When a Br-for-Se substitution (site 1 of 3) in Mg4TeSe3 [R3m] (at a (0001) biaxial strain of -3% (ordered structure's axes), site fraction 1/12) is calculated with PBE+D3(BJ) (remark: doubtful), the net magnetic moment of the simulation cell (spin only) is 0.483 μ_B and the maximum site-projected spin moment is 0.007 μ_B.

When Zn4Si3GeN8 [P1] is calculated with DFT (PBE) (remark: doubtful), the harmonic mean of the directional hole effective masses is 1.377 m_e.

When Al2LuLaO6 [I-42m] is calculated with HSE06@PBE, the computed E_gap is 5.6 eV.

When NbTaYLaO8 [C2] is calculated with HSE06@PBE, the computed E_gap is 5.7 eV.

We ran DFT (PBEsol) on a neutral Se-on-Te antisite in CdZnSeTe [R3m] (28-atom cell) and found that its average outward displacement of the defect's nearest neighbors is -0.130 Å and its largest displacement magnitude among host-lattice atoms is 0.132 Å.

We ran DFT (PBE) on YHg [Pm-3m] and found that its Drude plasma energy ħω_p averaged over directions is 4.434 eV and its direction-averaged ρλ is 12.67 10⁻¹⁶ Ω m².

We ran DFT (PBE) on a (110)-oriented slab of ZnCu (≈8-Å-thick layer) and found that its workfunction is 4.6 eV.

When Mn2CaSe4 [Fd-3m] is calculated with vdW-DF (remark: not the ground state), the DOS within ~0.4 eV of EF is 0.505 states/eV per atom, the spin polarization near EF is 85.87 % and the maximum site-projected spin moment is 3.823 μ_B.

We ran DFT (PBEsol) on a Pt-for-Ni substitution in β-nickel monoaluminide (1/16 substitution) and found that its DOS within ~0.4 eV of EF is 0.434 states/eV per atom.

When chalcopyrite silver thiogallate [I-42d] is calculated with PBE+D3(BJ) (remark: doubtful: it includes the strain energy of another functional's geometry), the ΔHf is -0.6 eV/atom. In experiments on AgGaS2 (I-42d), the formation enthalpy is -302.8 kJ/mol (298 K, EMF).

We ran DFT (PBE) on B substituting for C (next to 3 Mo and 3 Ti) in TiMo3Al2C2 [P3m1] (1 in 8) and found that its DOS within ~0.4 eV of EF is 0.456 states/eV per atom.

We ran DFT (PBEsol) on tetragonal Ba122 [I4/mmm] and found that its mean atomic volume is 19 Å³ per atom. In the lab, it shows a volume of 20.43 Å³/atom (293 K, diffraction).

When a Sb-for-Mo substitution in MoWS3Se [P3m1] (1/4 substitution) is calculated with PBE+D3(BJ) (remark: doubtful), the net magnetic moment of the simulation cell (spin only) is 1 μ_B.

We ran DFT (PBEsol) on Co2Rh [Immm] (remark: doubtful) and found that its DOS within ~0.2 eV of EF is 1.321 states/eV per atom and its spin polarization near EF is -43.03 %.

When a sheet of WMoAs2I2 [Pm] (2 layers) is calculated with PBE+D3(BJ), the energy of cleavage is 0.6 J/m^2.

We ran DFT (PBE) on Cu3In2AlO6 [C2/m] (remark: doubtful) and found that its harmonic mean of the directional hole effective masses is 3.176 m_e.

When TiIrO4 [Cmmm] is calculated with SevenNet-l3i5 (machine-learned potential), the Voigt–Reuss–Hill shear modulus is 77.47 GPa and the VRH Young's modulus is 209.2 GPa.

When a neutral vacant Ga site (site 2 of 2) in Al2GaN3 [Cm] (36-atom cell, chemical potentials of the pure elements) is calculated with DFT (PBEsol) (remark: doubtful: it includes the strain energy of another functional's geometry), the formation enthalpy is 7.7 eV.

We ran r2SCAN meta-GGA on the (001) surface plane of Al2Si2O7 [C2/c] (8.8 Å thick film) and found that its EA is 1.5 eV.

When the (100) surface plane of GaInS3 [C2/m] (8.0 Å thick film) is calculated with PET-MAD-S 1.6 (machine-learned potential), the surface formation energy is 0.3 J/m^2.

We ran DFT (PBE) on Al4As2PSb [Pm] and found that its ΔHf is -0.4 eV/atom.

When Sn2Hf2S3TeSe4 [Pm] is calculated with revPBE, the DOS within ~0.4 eV of EF is 0.186 states/eV per atom.

We ran vdW-DF2 on ZnMg5O6 [C2/m] (remark: doubtful: it includes the strain energy of another functional's geometry) and found that its ΔHf is -2.8 eV/atom.

We ran DFT (PBEsol) on the (001) surface plane of VHfO4 [P2_1/c] (15.3 Å thick film) and found that its average nearest-neighbor distance is 1.895 Å, its slab thickness between the outermost nuclei is 14.18 Å and its smallest interatomic separation is 1.732 Å.

When the (100) surface plane of GaInTe5 [I-4] (4.0 Å thick film) is calculated with DFT (PBE) (remark: doubtful: it includes the strain energy of another functional's geometry), the surface formation energy is 0.2 J/m^2.

We ran DFT (PBE) on AlInCdO4 [R3m] (remark: without LO-TO splitting) and found that its maximum zone-center phonon frequency (no LO-TO splitting) is 649 1/cm.

When AuCoSi2 [Pmn2_1] is calculated with DFT (PBEsol), the cell length a is 3.476 Å, the lattice constant b is 5.432 Å and the c is 5.852 Å.

We ran r2SCAN+D3(BJ) on gray As [R-3m] (remark: doubtful) and found that its DOS within ~0.4 eV of EF is 0.097 states/eV per atom.

When Sc2InGaO6 [R3] is calculated with DFT (PBE), the ΔHf is -2.6 eV/atom.

When the (10-10) surface of Hf2S [P63/mmc] (8.7 Å film) is calculated with DFT (PBEsol), the workfunction is 4.0 eV.

We ran HSE06 hybrid DFT on the (110) surface plane of rocksalt zinc oxide (10.7 Å thick film) and found that its VBM depth below vacuum is 6.1 eV. Measurements on ZnO (P63mc) find an ionisation energy of 7.82 eV (photothreshold).

When a neutral As-on-Ga antisite defect (site 3 of 5) in Ga5PAs2Sb2 [Cm] (30-atom cell, chemical potentials of the pure elements) is calculated with DFT (PBEsol), the formation enthalpy is 1.5 eV.